Calculated properties

InAl7N8 (Cm), B on In's site, an ordered alloy | r2SCAN with HSE06 band edges + a polaron self-interaction correction (remark: may be too deep; a charge may not be stable; the host's gap may be too narrow) | (+/0) defect level above the top of the valence band: 0.07 eV | (+/0) defect level below the bottom of the conduction band: 4.46 eV
Mo(100) surface carrying 7.6 adsorbed chlorine atoms per nm², with no termination before adsorption, reaction 1/2 Cl2(g) → Cl(surface), surface area of 0.79 nm² per cell | rev-vdW-DF2//r2SCAN+rVV10 (remark: r2SCAN+rVV10 missed its lab check; r2SCAN+rVV10's magnetism here may be an artefact) | coverage-averaged reaction energy, 0 → this coverage: -3.02 eV | incremental reaction energy, averaged from 5.1 per nm² up to this coverage: -2.75 eV
aqueous [Cu(C3H2O4)(OH)(H2O)2]⁻, square pyramidal, doublet, ligand bound by 2 carboxyl O; ligand, in any protonation state: malonate | ωB97M-V/SMD//B3LYP-D4 with 12 explicit outer waters | total outer-water charge (IAO): -0.31 e
amorphous SiO2 with 4.1 OH/nm², reaction OH* + CF3C2H4SH → C3H4F3S* + H2O, A = 1.45 nm² per cell | ωB97M-V//r2SCAN+rVV10 with a CCSD(T) cluster correction (remark: r2SCAN+rVV10 missed its lab check on barriers; an unconfirmed saddle; one patch of a glass that a learned potential made; the slab has a lower form) | energy of the transition state with respect to the separated reactants: 0.89 eV
PtCl2(CO)2 + CH3OH → PtH(CH3O)Cl2(CO)2 (gas phase, oxidative addition) | transition-state theory with Eckart tunneling on ωB97M-V//ωB97X-D3(BJ) (remark: this method missed its lab check on rates; may be far slower at low pressure) | log10 of the high-pressure-limit rate constant (cm³ molecule⁻¹ s⁻¹) at 100 °C: -51.1 | log10 of the high-pressure-limit rate constant (cm³ molecule⁻¹ s⁻¹) at 200 °C: -43.4 | log10 of the high-pressure-limit rate constant (cm³ molecule⁻¹ s⁻¹) at 300 °C: -38.3 | log10 of the high-pressure-limit rate constant (cm³ molecule⁻¹ s⁻¹) at 400 °C: -34.7
Co(CH3N(CH2)CH2CH2N(CH3)CH3) adsorbed on Co/Si-terminated CoSi(100) | r2SCAN+rVV10//rev-vdW-DF2 (remark: the same calculation in rev-vdW-DF2 missed its lab check; the slab's lower magnetic state isn't used) | formation energy ΔE_f with respect to solid cobalt and gaseous CH4, NH3 and H2: 5.27 eV
an isolated pair of neutral Rb and Pd atoms, lowest electronic state found, spin-unrestricted | scalar-relativistic LDA (remark: unlike r2SCAN's) | net number of unpaired electrons at 0.4 Å: 3
Sr-Ti co-doped wurtzite GaN with 12.5% Sr and 12.5% Ti on the cation sites, fully relaxed, one Ga36Sr6Ti6N48 SQS, lowest unconstrained polarization switching pathway found for 48 f.u. | DFT (r2SCAN) (remark: not checked against measurements) | energy barrier to polarisation reversal, ΔE_b: 77.4 meV per formula unit
gaseous SnH2(tBu), name: (tert-butyl)dihydridotin | ωB97M-V//ωB97X-D3(BJ) | contribution of tin 5p atomic orbitals to the molecular orbital that loses an electron on vertical ionization: 68 % | contribution of tin 5s atomic orbitals to the molecular orbital that loses an electron on vertical ionization: 10 % | contribution of carbon 2p atomic orbitals to the molecular orbital that loses an electron on vertical ionization: 10 % | contribution of hydrogen 1s atomic orbitals to the molecular orbital that loses an electron on vertical ionization: 9 % | root-mean-square radius of the orbital emptied on vertical ionisation: 1.9 Å
α-Al2O3 (R-3c), P on Al's site, charge +2, C3 symmetry, atom: the defect's P, with 6 O as neighbours | RPBE at r2SCAN's lattice | highest single-atom vibrational wavenumber with all other atoms frozen: 558 1/cm
Si, substitutional Mg dopant (Mg_Si), q = -2, defect density 1×10²⁰ cm⁻³, without phonon-carrier scattering | PBEsol (partly with r2SCAN force constants) + T-matrix and Boltzmann transport (remark: the same calculation in r2SCAN missed its lab check on dopants that give free carriers) | phonon thermal conductivity at 300 K with the defect's mass mismatch but unchanged force constants: 130 W/(m·K) | lattice thermal conductivity κ_L at 300 K including only the force-constant perturbation of the defect: 69.0 W/(m·K)
decomposition of Pt(CH2CHCH)* to Pt* + CH2CHCH* over silicon-terminated PtSi(011) (indexed with b < a < c) | optB88-vdW//rev-vdW-DF2 (remark: this method puts whole depositions too far uphill) | reaction energy with each species adsorbed separately: -0.01 eV
C replacing O in the W(110) / a-HfO2 / W(110) stack with 6.2 O atoms per nm² in excess, N = 8.8×10¹³ cm⁻², 1.0 Å from the electrode's outermost plane at interface 1, site with 1 Hf and 2 W bonds | DFT (PBEsol) (remark: one site in one model) | number of electrons the electrode gains from the defect, from Bader analysis: -0.40 | Bader charge of the C atom: -1.50 e
reaction ZnHI(g) + e⁻ → ZnH⁺(g) + I(g) + 2e⁻ | B2GP-PLYP-D3(BJ)//ωB97X-D3(BJ) (remark: not checked against measurements) | minimum energy thermochemically required for the reaction at 0 K: 11.26 eV
gaseous Si(CH3)3(N(C(CH3)(NCH(CH3)2))(CH(CH3)2)) | PBE0-D3(BJ) | electric dipole moment: 2.30 D | energy of the highest occupied molecular orbital (HOMO): -6.06 eV | theoretical HOMO–LUMO energy gap: 5.75 eV | zero-point vibrational energy (ZPVE): 937.0 kJ mol⁻¹ | S° at 298 K: 592 J/(mol K)
amorphous HfO2 with 6.7 OH per nm², reaction O-H* + BuCHCH2 → O-(BuCHCH2·H)* (BuCHCH2 = 1-hexene), 1.19 nm² cell | HSE06-D3(BJ)//r2SCAN+rVV10 (remark: not checked against measurements; includes a surface proton's move; one patch of a glass that a learned potential made) | ΔE_rxn (separated reactants → adsorbed products, surface annealed): -0.80 eV
gaseous HfMe(OMe), name: methoxo(methyl)hafnium | ωB97M-V//ωB97X-D3(BJ) | ground-state 2S + 1 value: 1
m-phase HfO2(010) film between TiN(001) contacts with 3.7 added oxygen atoms per square nanometer, Ti atom (bonded to 6 N at 1.87 to 2.42 Å and 1 O at 2.10 Å; bonded to the added N; 0.3 Å outside the electrode's outer plane) at interstitial N (1.7 Å into the monoclinic HfO2(010) from the electrode's outer plane) in a stack | DFT (r2SCAN) (remark: one small model of the interface; includes a wider rearrangement of the stack) | ground-state Bader charge of Ti: 2.01 e
gaseous IrCp(C2H4), name: (cyclopentadienyl)(ethylene)iridium | ωB97M-V//ωB97X-D3(BJ) (remark: not checked against measurements) | vertical ionisation energy (VIE): 7.13 eV | AIE: 6.80 eV | E(neutral) − E(anion) with both at the neutral equilibrium geometry: 0.59 eV | EA_adiab: 0.92 eV | VDE (anion): 1.09 eV
CH3C(CH3)CH3* → CH3C(CH2)CH3* + H* on the Si-terminated tetragonal WSi2(112) surface | optB88-vdW//rev-vdW-DF2 (remark: the same calculation in rev-vdW-DF2 missed its lab check) | forward activation barrier from the adsorbed reactant: 1.87 eV
cyclo-CCCH2CHCHCCH2CH adsorption structure on Rh(111) | optB88-vdW//rev-vdW-DF2 (remark: the same calculation in rev-vdW-DF2 missed its lab check) | energy of formation from CH4(g) and H2(g): 7.73 eV
amorphous InGaZnO4 with a low mass density of 5.24 g cm⁻³, In atom (bonded to 6 O at 2.05 to 2.61 Å), pristine, quenched model 8 | HSE06 on r2SCAN geometries (remark: such values missed their lab check, which had only other elements; a learned potential made the glass) | indium-115 quadrupolar coupling C_Q: -221 MHz
amorphous oxide with a metal composition of In:Ga:Zn = 4:1:1, O atom (bonded to 3 In; 3.35 Å from the defect) at an O vacancy holding one H (charge -1; as H on metal; the missing O was bonded to 3 In and 1 Ga; nearest metals In at 1.6 Å, In at 1.7 Å, In at 2.5 Å, In at 3.3 Å and In at 3.4 Å) | DFT (r2SCAN) (remark: such values missed their lab check; a learned potential made the glass; it may ionize in a larger cell; metals trap two of the electrons, and in HSE06 such forms are almost never as stable as charge +1) | ¹⁷O quadrupole coupling constant (C_Q): 5.24 MHz | quadrupolar asymmetry parameter η_Q: 0.26
Ru (P63/mmc), free-standing 1.71 nm thick (0001) film, 8 atomic planes, ordered array of 7.9 N adatoms per nm² on the upper surface | DFT (r2SCAN) (remark: this method missed its lab check on elements' work functions) | average work function of the top and bottom surfaces: 5.45 eV
interstitial H in a non-crystalline In-Ga-Zn mixed oxide (In:Ga:Zn = 2:1:3 by moles of metal), average of all samples | HSE06 (relaxed in HSE06) (remark: a learned potential made the glass; not checked against measurements; the RPA puts such levels lower in energy) | E_CBM − ε(+1/-1) for the lowest-energy site at each q (hydride only at q = -1): -0.95 eV
CH3C(C)O* on Ni(111) | optB88-vdW//rev-vdW-DF2 (remark: the same calculation in rev-vdW-DF2 missed its lab check) | E_f [CH4(g)/H2O(g)/H2(g) reference]: 3.14 eV
amorphous oxide with a metal composition of In:Ga:Zn = 3:1:2, Zn atom (bonded to 4 O; 3.73 Å from the defect) at an O vacancy holding one H (charge -1; as H on metal; the missing O was bonded to 1 In, 1 Ga and 2 Zn; nearest metals Zn at 1.9 Å, Ga at 1.9 Å, Zn at 2.4 Å, In at 3.2 Å and Ga at 3.4 Å) | LAK on r2SCAN geometries (remark: such values missed their lab check; a learned potential made the glass; it may ionize in a larger cell; metals trap two of the electrons, and in HSE06 such forms are almost never as stable as charge +1) | ⁶⁷Zn NQCC (C_Q): 17.2 MHz
Ti2Cd (I4/mmm) | DFT (PBEsol) | lattice parameter a: 2.820 Å | c: 13.285 Å; vs experiment: a = 2.865, c = 13.42 Å (powder, X-ray diffraction)
a-SiC:H with 42 at.% H (modeled as Si40C44H60), one CO molecule, static structure, most stable location in one simulation box, center-to-nearest-atom distance in undisturbed glass: 2.84 Å, shortest contact: O···H 2.60 Å | r2SCAN+rVV10 (remark: the glass is a bond-switching model; for the intact gas, which may also react with the glass) | largest harmonic wavenumber of the guest species with the host immobilized: 2160 1/cm | 2nd largest harmonic wavenumber of the guest species with the host immobilized: 120 1/cm | harmonic vibrational frequency of the guest's 3rd highest mode with the glass atoms frozen: 70 1/cm | ω_harm of the guest (4th highest mode, fixed host): 70 1/cm | ω_harm of the guest (5th highest mode, fixed host): 50 1/cm | ω_harm of the guest (6th highest mode, fixed host): 50 1/cm
gallium and niobium co-doped o-Hf0.5Zr0.5O2 (Pbcn), dopant contents 12.5% Ga and 12.5% Nb of cation sites, fully relaxed, single Hf12Zr12Ga4Nb4O64 SQS | r2SCAN+rVV10 | crystal volume per cation-sublattice site: 35.35 Å3
O-site N in amorphous Ga-Zn mixed oxide ([Ga]:[Zn] = 2:1), O site, originally CN = 4 with r(O–Ga) = 1.85, 2.03 Å and r(O–Zn) = 2.12, 2.15 Å, E_C − E_F = 0, w.r.t. ½N2 and ½O2 | hybrid DFT (HSE06) (remark: a learned potential made the glass; not checked against measurements, and a related check on crystals missed; one site in one model; includes a lasting rearrangement of the glass) | charged-state formation energy (q = +1): 5.72 eV
amorphous oxide with a metal composition of In:Ga:Zn = 1:3:2, Ga atom (neighbours O at 1.83, 1.85 and 1.91 Å; H at 1.62 Å; nearest metal Ga at 2.86 Å; 1.62 Å from the defect) at an O vacancy holding one H (charge 0; as H on metal; the missing O was bonded to 1 In and 3 Ga; nearest metals Ga at 1.7 Å, In at 2.2 Å, Ga at 2.3 Å, Ga at 2.4 Å and Ga at 3.0 Å) | HSE06 on r2SCAN geometries (remark: a learned potential made the glass; this form is never the stable one in HSE06) | s-like net spin within the atom's PAW radius: 0.011 electrons | n_p↑ − n_p↓ within the atomic PAW sphere: 0.025 electrons | d spin density integrated over the atom's PAW sphere: 0.004 electrons